Task: estimate the DFT-LDA result for yttrium bismuth oxide (Y₆BiO₁₂) (R3̄).
Answer: atomic volume 13 Å^3/atom

Task: estimate the r²SCAN result for strontium gold phosphide (Sr₂AuP) (R3̄m).
Answer: atomic volume 32 Å^3/atom

Q: What does r²SCAN give for In₆AsSb₅ (Pmm2)?
A: The atomic volume is 34 Å^3/atom.

Task: estimate the OFR2 result for ZnAlBO₄ (I4̄).
Answer: atomic volume 10 Å^3/atom

Task: estimate the optB88-vdW result for SnPt₂S₂Se₄ (C2).
Answer: atomic volume 24 Å^3/atom

Q: What does HSE give for Rh₄As₄Se₃S (Cm)?
A: The atomic volume is 18 Å^3/atom.

Task: estimate the r2SCAN+D3(BJ) result for Bi₂As₃P₃S₁₂ (Pm).
Answer: atomic volume 22 Å^3/atom

Task: estimate the r²SCAN result for lead strontium sulfide (PbSr₃S₄) (P4/mmm).
Answer: atomic volume 27 Å^3/atom

Q: What does GGA-PBEsol give for LaHf₂Zn₃In₆ intermetallic (C2/m)?
A: The atomic volume is 21 Å^3/atom.

Task: estimate the r2SCAN+D3(BJ)-ATM result for V₄InSiC₂ (P6̄m2).
Answer: atomic volume 12 Å^3/atom

Q: What does SOGGA11 give for barium magnesium platinum germanide (BaMgPtGe₂) (I4̄m2)?
A: The atomic volume is 23 Å^3/atom.

Task: estimate the rMS-RPBEl result for lanthanum(III) phosphate (I4₁/a).
Answer: atomic volume 13 Å^3/atom
Experiment gives LaPO4 (P21/c) a volume of 12.74 Å³/atom (diffraction).

Task: estimate the DFT-LDA result for Ga₃B₂As₅ (Imm2).
Answer: atomic volume 18 Å^3/atom

Q: What does r2SCAN+SOC give for copper(I) arsenide (Pm3̄m)?
A: The atomic volume is 23 Å^3/atom.
When Cu3As (P-3c1) is measured, the volume is 13.48 Å³/atom (diffraction).

Q: What does MS2 give for yttrium aluminum oxide (Y₃AlO) (Pm3̄m)?
A: The atomic volume is 21 Å^3/atom.

Task: estimate the r2SCAN-L result for V6IrGa (Pm-3).
Answer: atomic volume 14 Å^3/atom